When InCo<sub>4</sub>BaO<sub>7</sub> [F-43m, No. 216] is calculated with DFT (r2SCAN), the highest spin moment of any atom is 2.697 Bohr magnetons.

We ran hybrid DFT (HSE06) on RuFe3Cd4 [P4/mmm] (remark: doubtful: the cell isn't fully relaxed) and found that its electronic density of states near the Fermi level (within about 0.2 eV) is 0.327 states/eV per atom, its near-E<sub>F</sub> spin polarization is -21.51 % and its highest spin moment of any atom is 3.366 Bohr magnetons.

We ran PET-OMAD-S (machine-learned potential) on Ga5Al3P8 [R3m] (remark: without LO-TO splitting) and found that its highest phonon wavenumber at q = 0 (without LO–TO splitting) is 453 1/cm.

We ran DFT (PBEsol) on ZrHf<sub>2</sub>Sr<sub>2</sub>O<sub>8</sub> [C2/m, No. 12] and found that its m<sub>e</sub>* is 1.14 m0.

When Cu<sub>3</sub>FeZr<sub>4</sub> [P4/mmm, No. 123] is calculated with DFT (PBEsol), the frequency of the lowest Γ-point optical mode (negative values denote imaginary frequencies) is 47.51 1/cm.

When OsCl4 [Cmmm] (+1% biaxial strain in the (001) plane) is calculated with r²SCAN+D3(BJ), the highest spin moment of any atom is 1.423 Bohr magnetons, the strain energy E<sub>s</sub> is 0.118 meV per atom and the average of the two in-plane principal stresses (tension taken as positive) is 0.321 GPa.

We ran DFT (r2SCAN) on WTa<sub>11</sub> [Cmmm, No. 65] (+3% biaxial strain in the (001) plane) and found that its electronic density of states near the Fermi level (within about 0.4 eV) is 1.214 states/eV per atom, its strain energy E<sub>s</sub> is 24.11 meV per atom and its average of the two in-plane principal stresses (tension taken as positive) is 6.856 GPa.

When titanium disulfide [P4<sub>2</sub>/nmc, No. 137] is calculated with r²SCAN+D3(BJ), the compression modulus is 24 GPa. When TiS2 (P-3m1) is measured, the bulk modulus is 45.9 GPa (by x-ray diffraction under pressure).